Computed values

Formula, Symmetry, Functional, Result, experimental value
NiCrO4, C2/m, r2SCAN+U, volume 11.9 Å³/atom, NiCrO4 (Cmcm): volume 11.57 Å³/atom (diffraction)
La3Ir2Ga3, "Cmcm, #63", r2SCAN, mean Bader charge (La) 1.38 e; mean Bader charge (Ir) -1.64 e; mean Bader charge (Ga) -0.29 e, -
Ca2Pd4Sn3Ge, "P-4m2, #115", r2SCAN, absorption of a small sphere in water (400 to 700 nm) 38 μm²/μm³; absorption of a small sphere in water (700 to 1350 nm) 3.4 μm²/μm³, -
RbPb2CeCl8, "P2/m, #10", r2SCAN+U, "electrons per atom (filled shells, Ce 4f) 1.2; band centre from the valence band top (filled shells, Ce 4f) -0.17 eV; electrons per atom (filled shells, Cl 3p) 5.5; band centre from the valence band top (filled shells, Cl 3p) -2.77 eV", -
TiPtZnAl, "F-43m, #216", r2SCAN, interband ε2 (3 eV) 16; interband ε2 (5 eV) 19, -
Na2B2O4(OH)4·6H2O, "P-1, #2", r2SCAN+rVV10, elastic constant (C24) 2.4 GPa; elastic constant (C25) -6.1 GPa; elastic constant (C26) 2.9 GPa; elastic constant (C34) -1.4 GPa; elastic constant (C35) -5.0 GPa; elastic constant (C36) 1.6 GPa, -
Sr2AlS8O28, P21/c, r2SCAN, mean Bader charge (Sr) 1.78 e; mean Bader charge (Al) 2.63 e; mean Bader charge (S) 4.03 e; mean Bader charge (O) -1.37 e, -
AcAlMoO6, P312, r2SCAN shifted to the HSE06 gap, refractive index at long wavelengths 2.11; electronic permittivity 4.46; refractive index at 589 nm 2.19; birefringence at long wavelengths 0.007; birefringence at 589 nm 0.002; Abbe number 19, -
C12H18, "P-1, #2", r2SCAN+rVV10, gap slope with pressure -169 meV/GPa; theoretical gap slope with log volume 2.06 eV; theoretical least direct gap slope with log volume 0.98 eV; hydrostatic bulk modulus 12.2 GPa, -
CaAgScSe3, "P21/m, #11", r2SCAN, volume 23.0 Å³/atom, -
KLiCeO3, "P21/m, #11", r2SCAN, electron density of states mass 20 m_e; effective density of conduction states at 300 K 2.2e+21 per cm³; distance to the next conduction band 0.05 eV; hole mass 7.3 m_e; hole density of states mass 14 m_e; effective density of valence states at 300 K 1.3e+21 per cm³, -
NdBe13, "Fm-3c, #226", r2SCAN, wavelength (dip in reflectance) 410 nm; reflectance (dip in reflectance) 42 %, -
BaSr2CaCu, "P4/mmm, #123", r2SCAN, colour CIELAB (L*) 84; colour CIELAB (a*) -9; colour CIELAB (b*) 17; colour CIELAB (C*) 19, -
LiTl2ScF6, "Fm-3m, #225", r2SCAN + spin-orbit coupling, valence spin splitting 0.00 meV; valence spin splitting coefficient α 0.00 eV Å; conduction spin splitting 0.00 meV; conduction spin splitting coefficient α 0.00 eV Å, -
C11H15BF2, "P-1, #2", r2SCAN+rVV10, elastic constant (C44) 6.6 GPa; elastic constant (C55) 13.2 GPa; elastic constant (C66) 8.5 GPa; elastic constant (C14) -2.5 GPa; elastic constant (C15) -5.8 GPa; elastic constant (C16) 3.6 GPa, -
TlCuRhCl6, C2, r2SCAN+rVV10, magnetisation 0.051 T, -